First-principles data

Compound, Space group, experimental value, Theory, Volume per atom [Å³/atom]
WOF3, "P2_12_12_1, No. 19", -, r²SCAN+U, 13
ordered ZnGa0.8Al0.2, "P4/mmm, No. 123", -, r2SCAN meta-GGA, 16
Ba6Mn5O15, "R32, No. 155", -, r²SCAN+U, 14
NaSrCdAlS4, "Pc, No. 7", -, r2SCAN meta-GGA, 24
Zr2Si3, Pmmn, -, r2SCAN meta-GGA, 17
Y2Ir3Si, "R-3m, No. 166", -, r²SCAN+rVV10, 17
Os4Si3, "Pnma, No. 62", -, GGA-PBEsol, 13
MoOF3, "Imm2, No. 44", -, r²SCAN+U+rVV10, 13
Re2C, "R3m, No. 160", -, vdW-DF-cx, 12
Te2O5, "Pna2_1, No. 33", Te2O5 (P21): volume = 13.85 Å³/atom (diffraction), HSE06 hybrid DFT, 14
Hf6NbN7, "R3m, No. 160", -, r2SCAN meta-GGA, 11
infinite-layer SrCuO2, -, -, r²SCAN+U, 13
ZnBe13S15, "P3m1, No. 156", -, r2SCAN meta-GGA, 15
Y2TeSe2, "Immm, No. 71", -, HSE06+D3, 30
B2 LaMg, Pm-3m, volume = 31.05 Å³/atom (diffraction), r2SCAN meta-GGA, 32
AlSiS3, "P-1, No. 2", -, HSE06+D3, 21